Computed values

With HSE06@PBE, we obtain for a nanosheet of InS (C2/m, monoclinic) (2-layer-thick film) an E_vac − E_VBM of 6.25 eV.
Calculations on a nanosheet of SnGeBi4Te8 (P-1, triclinic) (2-layer-thick film) with rVV10 yield an E_vac − E_VBM of 5.11 eV.
With HSE06@PBE, we obtain for a (110) slab of zincblende GaP (5.8 Å thin film) an E_vac − E_VBM of 5.81 eV. As measured, it has an ionisation energy of 6.01 eV ((110) face).
With r²SCAN, we obtain for a sheet of Sn2S3Se an E_vac − E_VBM of 6.58 eV.
Calculations on a (11-20) slab of HgCd2S2Se (P3m1, trigonal) (6.4 Å thin film) with PBE yield an E_vac − E_VBM of 5.72 eV.
With r²SCAN, we obtain for a sheet of Mo2NbReS8 an E_vac − E_VBM of 6.07 eV.
With PBEsol, we obtain for a (010) slab of NbTaO5 (Cm, monoclinic) (7.7 Å thin film) an E_vac − E_VBM of 6.49 eV.
With PBEsol, we obtain for a (10-11) slab of Zn2SrSb2 (P-3m1, trigonal) (10.4 Å thin film) an E_vac − E_VBM of 4.18 eV.
With PBE, we obtain for the (110) surface of cubic SrF2 (Fm-3m) (6.1 Å film) an E_vac − E_VBM of 5.75 eV. In experiments on SrF2 (Fm-3m), the ionisation energy is 10.96 eV (printed as work function, Fermi energy plus half the gap).
With PBE, we obtain for a (001) slab of NaCl-type SnSe (8.9 Å thin film) an E_vac − E_VBM of 4.33 eV. Experimentally, SnSe (orthorhombic (GeS-type, Pnma)) has an ionisation energy of 4.92 eV ((100) face, XPS secondary cut-off).
With PBE+D3(BJ), we obtain for a (0001) slab of alpha-quartz SiO2 (P3221, trigonal) (16.3 Å thin film) an E_vac − E_VBM of 8.35 eV. In the lab, SiO2 (amorphous) shows an ionisation energy of 9.4 eV.
With LDA, we obtain for a nanosheet of MoS2 an E_vac − E_VBM of 6.18 eV.
Calculations on a (010) slab of TiHfO4 (P21212, orthorhombic) (10.1 Å thin film) with PBE+U yield an E_vac − E_VBM of 6.59 eV.
Calculations on a (110) slab of zincblende InSb (F-43m, cubic) (13.8 Å thin film) with PBE yield an E_vac − E_VBM of 4.49 eV. As measured, it has an ionisation energy of 4.77 eV (single crystal, (110) face, photoelectric threshold).
Calculations on a nanosheet of SnGeSe4 with PBEsol yield an E_vac − E_VBM of 5.73 eV.
With LDA, we obtain for a nanosheet of BN an E_vac − E_VBM of 6.21 eV.
Calculations on the (100) surface of PbBr2 (P42/mnm) (17.6 Å film) with HSE06@PBE (remark: doubtful: the step to a band edge, which was taken from another method's bands, may not hold here) yield an E_vac − E_VBM of 7.07 eV.
Calculations on a (110) slab of sphalerite ZnSe (6.0 Å thin film) with PBE yield an E_vac − E_VBM of 5.71 eV. As measured, it has an ionisation energy of 6.82 eV ((110) face).
With PBE+D3(BJ), we obtain for a nanosheet of Zr3HfSe8 (P-3m1, trigonal) (2-layer-thick film) an E_vac − E_VBM of 5.49 eV.
Calculations on a nanosheet of AlInSeTe with revPBE+D3 (remark: doubtful) yield an E_vac − E_VBM of 4.75 eV.
With AM05, we obtain for a (11-20) slab of Sr2NF (R-3m, rhombohedral) (7.6 Å thin film) (remark: doubtful: the pseudopotential, basis or grid may have caused an error) an E_vac − E_VBM of 1.20 eV.
With rev-vdW-DF2, we obtain for a nanosheet of Bi3SbTe6 (Pm, monoclinic) (2-layer-thick film) (remark: doubtful) an E_vac − E_VBM of 5.13 eV.
With LDA, we obtain for a (11-20) slab of ZnCdSrAs2 (P3m1, trigonal) (8.6 Å thin film) an E_vac − E_VBM of 4.15 eV.
With PBEsol, we obtain for the (100) surface of YAlO3 (Pnma) (8.0 Å film) an E_vac − E_VBM of 6.33 eV.
Calculations on a nanosheet of Sn2Ge2SSe3 (Pm, monoclinic) (2-layer-thick film) with PW91 (remark: doubtful) yield an E_vac − E_VBM of 3.46 eV.
Calculations on the (100) surface of SnSi2Ge3 (I-4m2) (6.1 Å film, hydrogen-capped) with HSE06@PBE yield an E_vac − E_VBM of 4.85 eV.
With r2SCAN+D4, we obtain for a (10-10) slab of wurtzite CdTe (11.9 Å thin film) an E_vac − E_VBM of 5.54 eV. When CdTe (phase not stated) is measured, the ionisation energy is 5.78 eV (p-type, quoted as hole affinity).
With HSE06, we obtain for the (001) surface of TiGe2O6 (C2) (17.6 Å film) an E_vac − E_VBM of 9.36 eV.
With PBEsol, we obtain for a sheet of Hf2ZrSe4S2 an E_vac − E_VBM of 5.63 eV.
With HSE06, we obtain for a (100) slab of AlGaAs2 (Pmn21, orthorhombic) (8.1 Å thin film) an E_vac − E_VBM of 5.79 eV.
With PBE, we obtain for a sheet of WMo3SSe7 (Cm) (1 layer) (remark: doubtful) an E_vac − E_VBM of 5.44 eV.
Calculations on a (11-20) slab of Mg3Hg2S4Se (R3m, rhombohedral) (8.2 Å thin film) with RPBE yield an E_vac − E_VBM of 5.60 eV.